formula & symmetry & system & theory & result & observed \\
\hline
orthorhombic Co1 Li1 N1 & Pmma & - & r2SCAN+rVV10 & D$_{calc}$ 4.21 g cm⁻³; energy above the convex hull of competing phases 102 meV per atom; cohesive energy of the solid 4.00 eV atom⁻¹; density of states at the Fermi level 0.11 per eV per atom & - \\
tetragonal O8 Th1 W2 & I$\bar{4}$ & - & r2SCAN, averaged at 300 K & direction-averaged hole mass 5.18 mₑ & - \\
monoclinic Br4 Cl3 Pb2 Tl1 & C2/m & (20$\bar{1}$) face & r2SCAN+rVV10 & surface energy σ 0.2 J/m^2 & - \\
chabazite-type SiO$_{2}$ with 8 bridging CF$_{2}$ groups & - & - & r2SCAN-D4 & H$_{2}$O binding strength 61.9 kJ mol⁻¹; D$_{calc}$ 1.88 g cm⁻³ & - \\
monoclinic Li4 O12 Ti5 & C2/c & - & r2SCAN & D$_{calc}$ 3.50 g cm⁻³; energy above the convex hull of competing phases 5 meV per atom; cohesive energy of the solid 6.10 eV atom⁻¹ & Li4 O12 Ti5 (spinel, Fd-3m): density = 3.5 g/cm³ (theoretical (X-ray) density) \\
trigonal Li1 S2 Sn1 & P$\bar{3}$m1 & - & r2SCAN+rVV10 & D$_{calc}$ 4.06 g cm⁻³; energy above the convex hull of competing phases 129 meV per atom; cohesive energy of the solid 3.61 eV atom⁻¹; density of states at the Fermi level 0.40 per eV per atom & - \\
PdP2 & C2/c & (10-1) surface & r2SCAN & surface energy σ 1.3 J/m^2 & - \\
monoclinic K1 S4 Si1 Y1 & P2$_{1}$ & - & a calculation of Ce³⁺'s light (PBEsol ΔSCF and a learned potential's force constants) & width of each of the two Ce³⁺ emission bands at 300 K 233 meV & - \\
PbFCl-type EuOCl & - & - & r2SCAN & elongation of the equilibrium morphology 1; flatness of the minimum-surface-energy crystal shape 4.26; area fraction of the dominant facet family in the Wulff shape 67 %; Wulff-shape surface energy Σγ_hkl A$_{hkl}$/ΣA_hkl 0.38 J/m^2; 5 nm particle formation energy -2.817 eV atom⁻¹; Wadell sphericity of the Wulff polyhedron 0.66 & - \\
knock-on displacement of Tl in GaAs at a strain of −2% & - & - & PBEsol & relaxation volume of the pair -7.50 Å³ & - \\
monoclinic Ce4 H7 N7 & Cm & - & PBEsol & volume 11 Å³/atom & - \\
CuAlTe2 & Cmmm & interstitial H & r2SCAN, against HSE06's band edges & donor level below the CBM 1.01 eV; acceptor level of interstitial hydrogen above the valence-band maximum 0.62 eV; min(E$_{T}$ − E$_{V}$, E$_{C}$ − E$_{T}$) for the deepest defect level 0.62 eV & - \\